Ag5Pb2O6 (space group P-31m) | r2SCAN | V/N 15.3 Å^3/atom [experiment: volume = 15.13 Å³/atom (diffraction)]